Calculated properties

Formula  Space group  Case  Method  Remark  Result  expt.
In₄Ga₂P₃As₃  P-4m2  -  PET-MAD-S 1.6 (machine-learned potential)  -  bulk elastic modulus 63 GPa  -
ZrMo₂O₈  P-3m1  [11-20] axis strained uniaxially by +2%  rev-vdW-DF2  doubtful: the cells may differ in a second way, such as a distortion that only some of them made, so their differences needn't come from the stated change  me* 1.00 mₑ  -
URh₂Pb₂  I4/mmm  -  PBEsol  -  magnetization M 0.00 Bohr magnetons per atom  -
cubic CaSiO₃ perovskite  -  biaxially strained by -2.25% in the (001) plane  r2SCAN  -  V/N 8.9 A^3/atom  unstrained CaSiO3 (P-1): volume 13.23 Å³/atom (diffraction)
MgZnSiAl₂  I4mm  with the lattice vectors of MgZnGaAl₂  HSEsol  -  N(E) within ~0.2 eV of EF 0.347 states/eV per atom  -
ordered AlAs₀.₈Sb₀.₂  I-4  -  PET-MAD-S 1.6 (machine-learned potential)  -  isotropic shear modulus μ (Hill approximation) 37.43 GPa; Hill-averaged Young's modulus 93.73 GPa; elastic constant C11 104.8 GPa; elastic constant C12 37.77 GPa; elastic constant C13 46.34 GPa; elastic constant C33 96.64 GPa  -
BiAlCl₆  R-3  -  LDA  -  calculated bandgap energy 3.16 eV  -
Cu₆AlGe  P4/mmm  -  rMS-RPBEl  doubtful: it includes the strain energy of another functional's geometry  formation energy per atom -0.12 eV/atom  -
LaNbO₄  I4₁/amd  -  r2SCAN  -  mass density 4.971 g cm⁻³; mean distance to the closest neighbouring atom 1.948 Å; lattice constant a 7.580 Å; lattice parameter c 6.880 Å; mean bond length between the La site and its 8 nearest neighbours 2.540 Å  LaNbO4 (monoclinic, C2/c): density 5.906 g/cm³ (powder, X-ray density, XRD unit cell)
Ag₄Cd₂Sn₂SOTe₆  Cm  -  MACE-MPA-0 (machine-learned potential)  -  bulk elastic modulus 36 GPa  -
Zn3Se2Te  I-4m2  -  PBEsol  without LO-TO splitting  highest optical phonon frequency at Γ 218 1/cm  -
FeCo₃Ni₄  Immm  -  r2SCAN  -  maximum first-shell bond length around cobalt 2.518 Å  -
MgAgAlSe3  Cm  -3% uniaxial strain along [010]  r2SCANh  -  calculated bandgap energy 1.91 eV  -
Fe₃CoMnNi  P4mm  biaxially strained by +0.8% in the (001) plane  rMS-RPBEl  -  magnetization M 1.90 Bohr magnetons per atom  -
AgZnNbO4  I-4  -  CHGNet 0.3.0 (machine-learned potential)  -  lowest Γ-point phonon frequency excluding acoustic modes (imaginary reported as negative) 42.10 1/cm  -
C₇H₅N  Pc  -  HSE06+D3  -  me* 2.12 mₑ  -